Computed values

## vacancy-ordered double perovskite Cs2TeI6, geometry: r2SCAN-rVV10
CAM-B3LYP results
theoretical Eg^dir: 4.29 eV

## Ir2S3 (Pbcn)
GGA-PBEsol results
unit-cell parameter a: 8.425 angstrom
cell length b: 5.995 angstrom
unit-cell edge length c: 6.118 angstrom

## 1T-ZrSe2 (P-3m1, No. 164)
MS2 results
volume: 27 Å³ per atom

## rock-salt AgCl (Fm-3m)
MS2 results
bulk modulus B0: 49 GPa
experiment: bulk modulus 44 GPa

## LiBa4Ga5Se12 (P-421c, No. 114)
revPBE+D3 results
ΔEf: -1.2 eV/atom

## M'-YTaO4, geometry optimized with r2SCAN
DD-r2SCANH with spin-orbit coupling results
theoretical Eg^dir: 7.06 eV
experiment: YTaO4 (C2/c): band gap 5.0 eV (transmittance)

## benitoite (BaTiSi3O9)
r2SCAN+D4 results
volume: 13 Å³ per atom
experiment: volume 13.31 Å³/atom (diffraction)

## CsYHgSe3 (Cmcm, No. 63)
r²SCAN results
unit-cell parameter a: 4.272 angstrom
cell length b: 16.135 angstrom
unit-cell edge length c: 11.122 angstrom
experiment: a = 4.223, b = 15.839, c = 10.997 Å (153 K, diffraction, on the paper's own axes)

## PtHg (P4/mmm)
vdW-DF-cx results
ΔEf: 0.0 eV/atom

## geikielite (MgTiO3) (R-3, No. 148), geometry: r2SCAN-rVV10
r²SCAN results
remark: of the electrons alone, at long wavelengths
refractive index: 2.09
refractive index anisotropy (Δn): 0.271
experiment: refractive index 2.19 (geikielite (hexagonal), mean index)

## CsCl-type NH4Cl (P-43m, No. 215)
GGA-PBEsol results
rigidity modulus μ of the isotropic aggregate: 14.9 GPa
tensile modulus (isotropic): 37.8 GPa
ν_iso: 0.273
c11: 48.4 GPa
c12: 17.5 GPa
c13: 17.5 GPa

## NdB6 (Pm-3m)
vdW-DF-cx results
c33: 467 GPa
c44: 63.7 GPa
c66: 63.7 GPa
experiment: C44 59 GPa (single crystal, 200 K, ultrasonic)